## titanium dioxide (101) [I4<sub>1</sub>/amd]/orthorhombic V<sub>2</sub>MoO<sub>8</sub>(010) heterojunction, fit 2
r²SCAN+rVV10 with HSE06 band edges results
barrier height for holes going from the film to the substrate: -0.532 eV
barrier height for electrons going from the substrate to the film: 1.11 eV

## Ba2TiO4 (space group I4/mmm)
DFT (r2SCAN) results
V/N: 15.3 Å³ per atom
lab value: Ba2TiO4 (P21/c): volume = 17.61 Å³/atom (diffraction)

## Ba<sub>7</sub>SrPb<sub>4</sub>Ti<sub>4</sub>O<sub>24</sub> (space group #166)
hybrid DFT (HSE06) results
calculated E<sub>g</sub> (with SOC): 2.42 eV

## fcc silver(111) deposited on cubic beryllium sulfide (100), fit 2
r²SCAN+rVV10 results
shortest nearest-neighbor distance across the interface: 2.41 Å
potential step due to the interface dipole: -0.292 eV

## orthorhombic zinc germanium nitride (100) deposited on orthorhombic magnesium silicon nitride (100)
r²SCAN+rVV10 results
ideal work of separation: 4.42 J/m^2
shortest nearest-neighbor distance across the interface: 1.76 Å
potential step due to the interface dipole: 0.873 eV

## cubic magnesium germanide (110)/cubic lithium antimonide (110) heterojunction, fit 2
r²SCAN+rVV10 with HSE06 band edges results
barrier height for holes going from the film to the substrate: 0.152 eV
barrier height for electrons going from the substrate to the film: -0.455 eV

## perovskite calcium stannate (010) with a body-centered tetragonal indium(101) overlayer
r²SCAN+rVV10 with HSE06 band edges results
remark: this method failed a lab check: a barrier's change between two metals on one substrate
n-type SBH: 0.976 eV
p-type SBH: 3.23 eV

## rhombohedral neodymium aluminate (01-12) deposited on tetragonal tribarium silicate (001), fit 3
r²SCAN+rVV10 results
shortest nearest-neighbor distance across the interface: 1.89 Å

## monolayer MoSe2 on Hf(10-10)
r²SCAN+rVV10 with HSE06 band edges results
remark: this method failed a lab check: a barrier's change between two contacts, against spectra
n-type SBH: 0.726 eV
p-type SBH: 1.08 eV

## P63/mmc MoS2(0001) on P-4m2 AlGaAs2(112) [zincblende (110)]
r²SCAN+rVV10 with HSE06 band edges results
barrier height for holes going from the film to the substrate: -0.230 eV
barrier height for electrons going from the substrate to the film: -0.534 eV

## tungsten trioxide (WO<sub>3</sub>) (space group #157)
hybrid DFT (HSE06) results
calculated direct gap E<sub>g</sub>^dir: 4.29 eV
lab value: WO3 (P21/c): smallest direct gap = 3.5 eV (direct optical gap, photoelectrochemical)

## a-Al<sub>2</sub>O<sub>3</sub> covered by palladium
DFT (r2SCAN) results
remark: a learned potential made the glass; this method failed a lab check: effective work function on HfO₂
effective metal work function: 5.03 eV

## titanium dioxide (101) [I4<sub>1</sub>/amd]/trigonal germanium dioxide (10-10) heterojunction
r²SCAN+rVV10 with HSE06 band edges results
barrier height for holes going from the film to the substrate: 0.817 eV
barrier height for electrons going from the substrate to the film: -1.02 eV

## L12 CuAu<sub>3</sub>(110) deposited on cubic aluminum arsenide (110)
r²SCAN+rVV10 results
shortest nearest-neighbor distance across the interface: 2.55 Å
potential step due to the interface dipole: 0.00659 eV

## indium tantalate (010)–tin(100) interface
r²SCAN+rVV10 with HSE06 band edges results
n-type SBH: 1.66 eV

## Y2InGe2 (space group P4/mbm), (110) surface
DFT (r2SCAN) results
specific surface energy: 0.94 J/m^2